At the HSE06 hybrid DFT level, trigonal ZnHgTe2 [P3m1, trigonal] (-3% biaxial strain in the (11-20) plane) shows a computed electronic band gap of 0.79 eV.

At the M06-2X level, rhombohedral BaSnF6 [R-3, rhombohedral] shows a computed minimum direct energy gap of 11.72 eV.

At the r2SCAN meta-GGA level, orthorhombic TaMoAu [Cmmm, orthorhombic] shows an average distance between Mo and its 12 nearest neighbours of 2.910 Å.

According to r2SCAN meta-GGA, rhombohedral Hf2NiSn3 [R-3m, rhombohedral] has an enthalpy of formation of -0.06 eV/atom.

At the r2SCAN meta-GGA level, cubic Ag3AsSe4 [P-43m, cubic] shows a V/N of 26.1 Å³ per atom.

According to HSE06 hybrid DFT, ScZrIn [I4mm] has a wavenumber of the lowest-lying optical phonon at the Brillouin zone centre (negative if imaginary) of 129.2 cm^-1.

At the HSE06 hybrid DFT level, trigonal Zn2SeTe [P3m1, trigonal] shows a computed minimum direct energy gap of 1.488 eV. In experiments on ZnSe0.5Te0.5 (alloy, F-43m), the band gap is 2.3 eV.

At the HSE12s+SOC level, SrHfV2O8 [C2/m] shows a computed electronic band gap of 5.07 eV.

According to DFT (PBEsol), rock salt GaN (+2% uniaxial strain along [001]) has a wavenumber of the lowest-lying optical phonon at the Brillouin zone centre (negative if imaginary) of 107.8 cm^-1 and an in-plane (⊥ c) lattice thermal conductivity at 300 K of 7.289 W/m·K. Measurements on GaN (P63mc) find a thermal conductivity of 2 W/(cm K) (single crystal, 1e+18 carriers per cm³, in the basal plane, 298 K, n-type, laser flash).

At the DFT (PBEsol) level, LuO [P63/mmc] (on the lattice of ScO) shows a (ρλ)_c of 5.918 10⁻¹⁶ Ω m².

According to HSE06+D3(BJ), tetragonal Au2BrI [P42cm, tetragonal] (remark: doubtful: it relaxed to a cell whose proportions differ from the given one's by over 8%) has a computed minimum direct energy gap of 2.621 eV.

According to DFT (PBEsol), tetragonal AuIn4AlTe8 [P-42m, tetragonal] has a stiffness matrix element C33 of 40.38 GPa, a stiffness matrix element C44 of 18.91 GPa, a Poisson's ratio (Voigt–Reuss–Hill average) of 0.281, a speed of sound (longitudinal, polycrystalline) of 2.788 km/s, a transverse sound velocity vt of the polycrystalline aggregate of 1.539 km/s and an elastic Debye temperature θD of 158.5 K.

According to GFN1-xTB (tight binding), hexagonal WMoS2Se2 [P-6m2, hexagonal] (remark: doubtful: it relaxed to a cell whose proportions differ from the given one's by over 8%) has a stiffness matrix element C13 of 11.80 GPa, a stiffness matrix element C33 of 77.85 GPa, a stiffness matrix element C44 of 9.32 GPa and a Poisson's ratio (Voigt–Reuss–Hill average) of 0.266.

According to N12-SX, monoclinic YNbO4 [C2/m, monoclinic] has a computed electronic band gap of 5.14 eV. As measured, YNbO4 (monoclinic fergusonite, C2/c) has a band gap of 4.56 eV (powder, 300 K, diffuse reflectance).

At the DFT-LDA level, tetragonal AgIn2PSe2 [I-4m2, tetragonal] (+1% biaxial strain in the (001) plane) shows a wavenumber of the lowest-lying optical phonon at the Brillouin zone centre (negative if imaginary) of 29.39 cm^-1.

According to PBE0-1/3, tetragonal Fr2K2OI2 [I4/mmm, tetragonal] has a computed electronic band gap of 3.66 eV.

According to DFT (PBEsol), orthorhombic Sr2YScNi4Zn2 [C222, orthorhombic] has an enthalpy of formation of -0.18 eV/atom.

At the r2SCAN meta-GGA level, baddeleyite-type TiO2 [P21/c, monoclinic] (+3% shear strain between [100] and [010]) (remark: without LO-TO splitting) shows a top zone-centre optical mode of 800 cm^-1. As measured, unstrained TiO2 (rutile, P42/mnm) has a highest zone-centre phonon of 826 cm⁻¹ (Raman).

According to DFT (PBEsol), orthorhombic Ti2Cr [Cmcm, orthorhombic] (-1% biaxial strain in the (001) plane) (remark: without LO-TO splitting) has a top zone-centre optical mode of 278 cm^-1.

At the AM05 level, cubic Mn3CrRu4 [Im-3m, cubic] shows a V/N of 12.7 Å³ per atom.

According to DFT (PBEsol), rhombohedral NaSbSSe [R3m, rhombohedral] has a stiffness matrix element C13 of 22.00 GPa, a stiffness matrix element C33 of 72.27 GPa, a stiffness matrix element C44 of 12.96 GPa, a Poisson's ratio (Voigt–Reuss–Hill average) of 0.296, a speed of sound (longitudinal, polycrystalline) of 3.951 km/s and a transverse sound velocity vt of the polycrystalline aggregate of 2.126 km/s.

According to PET-OMAD-S (machine-learned potential), Ti2TaCN2 [Imm2] has a wavenumber of the lowest-lying optical phonon at the Brillouin zone centre (negative if imaginary) of 168.9 cm^-1.

At the r2SCAN+D4 level, tetragonal BeCu2Br4 [I-42m, tetragonal] shows an average high-frequency dielectric constant of 3.969, a zero-frequency electronic refractive index (directional average) of 1.992 and a birefringence Δn (ne − no) of -0.010.

According to r2SCAN meta-GGA, orthorhombic Mn2STe [Pmn21, orthorhombic] (at 1.5 GPa) has a largest local spin magnetic moment μ_spin of 4.475 Bohr magnetons.